fluorite-type PtAl2 (Fm-3m) was studied in MS2, where its formation energy from the elements equals -0.86 eV atom⁻¹. When it is measured, the formation enthalpy is -252 kJ/mol (quoted from the de Boer and Pretorius compilations).

trigonal SbVSe$_{4}$ (P3m1) was studied in MACE-MPA-0 (machine-learned potential) (remark: doubtful: it includes the strain energy of another functional's geometry), where its formation energy from the elements equals -0.33 eV atom⁻¹.

trigonal HfGeSi$_{2}$Se$_{8}$ (P3m1) was studied in DFT-LDA, where its formation energy from the elements equals 0.10 eV atom⁻¹.

Within DFT (PBE), HfSiGe2 (Pm) (remark: doubtful: the cell's symmetry or starting geometry may have kept it from a lower structure) is found to have a formation energy from the elements of 0.08 eV atom⁻¹.

Within AM05, LaYO3 (P-3m1) (remark: doubtful: it includes the strain energy of another functional's geometry) is found to have a formation energy from the elements of -3.60 eV atom⁻¹.

Ge2CdZnO4 (Pm) was studied in DFT-LDA (remark: doubtful: it includes the strain energy of another functional's geometry), where its formation energy from the elements equals -1.19 eV atom⁻¹.

orthorhombic Au$_{3}$PS$_{4}$ (Pmn2$_{1}$) was studied in LAK (remark: doubtful: it includes the strain energy of another functional's geometry), where its formation energy from the elements equals -0.10 eV atom⁻¹.

orthorhombic CaTaNb$_{2}$O$_{6}$ (Amm2) was studied in DFT-LDA, where its formation energy from the elements equals -2.72 eV atom⁻¹.

Within DFT-LDA, a sheet of Sn2SiTe4Se2 (remark: doubtful: it includes the strain energy of another functional's geometry) is found to have a formation energy from the elements of -0.05 eV atom⁻¹.

Within PET-MAD-S 1.6 (machine-learned potential), trigonal Cd$_{6}$S$_{3}$Se$_{2}$Te (P3m1) is found to have a formation energy from the elements of -0.74 eV atom⁻¹.

Within DFT (PBEsol), rhombohedral InAlS$_{3}$ (R32) is found to have a formation energy from the elements of -0.81 eV atom⁻¹.

Within PW91, TaNbVN3 (P3m1) (remark: doubtful: it includes the strain energy of another functional's geometry) is found to have a formation energy from the elements of -1.33 eV atom⁻¹.

orthorhombic In$_{2}$NCl (Pmn2$_{1}$) was studied in DFT-LDA, where its formation energy from the elements equals -0.36 eV atom⁻¹.

hexagonal silicon diselenide (P6$_{2}$22) was studied in DFT (PBE), where its formation energy from the elements equals -0.20 eV atom⁻¹. As measured, SiSe2 (Ibam) has a formation enthalpy of -180 kJ/mol (298 K, thermochemical tables).

In2GaP3 (P3m1) was studied in PET-MAD-S 1.6 (machine-learned potential), where its formation energy from the elements equals -0.39 eV atom⁻¹.

orthorhombic Cs$_{6}$Cl$_{5}$Br (Cmmm) was studied in revPBE (remark: doubtful: it includes the strain energy of another functional's geometry), where its formation energy from the elements equals -1.80 eV atom⁻¹.

Pb2TiZrO6 (P4/mmm) was studied in DFT (PBEsol), where its formation energy from the elements equals -2.45 eV atom⁻¹.

tetragonal CuGaTi$_{2}$S$_{6}$ (P4/mmm) was studied in DFT-LDA (remark: doubtful: it includes the strain energy of another functional's geometry), where its formation energy from the elements equals -0.46 eV atom⁻¹.

Within MACE-MPA-0 (machine-learned potential), monoclinic IrRhCo$_{2}$ (P2/m) is found to have a formation energy from the elements of 0.24 eV atom⁻¹.

Within MS2, trigonal ordered AlP$_{0.5}$As$_{0.5}$ (P3m1) (remark: doubtful: it includes the strain energy of another functional's geometry) is found to have a formation energy from the elements of -0.67 eV atom⁻¹.

Within PET-OMAD-S+D3(BJ) (machine-learned potential), trigonal ordered CdS$_{0.5}$Se$_{0.5}$ (P3m1) is found to have a formation energy from the elements of -0.57 eV atom⁻¹.

Within r2SCAN+D3(BJ), La3Si2N3O4 (I-4m2) (remark: doubtful: it includes the strain energy of another functional's geometry) is found to have a formation energy from the elements of -2.50 eV atom⁻¹.

Within DFT-LDA, tetragonal HfNbGe$_{2}$O$_{8}$ (P$\bar{4}$m2) (remark: doubtful: it includes the strain energy of another functional's geometry) is found to have a formation energy from the elements of -2.56 eV atom⁻¹.

Within DFT (PBEsol), tetragonal InAl$_{2}$F$_{9}$ (P4/mmm) is found to have a formation energy from the elements of -3.13 eV atom⁻¹.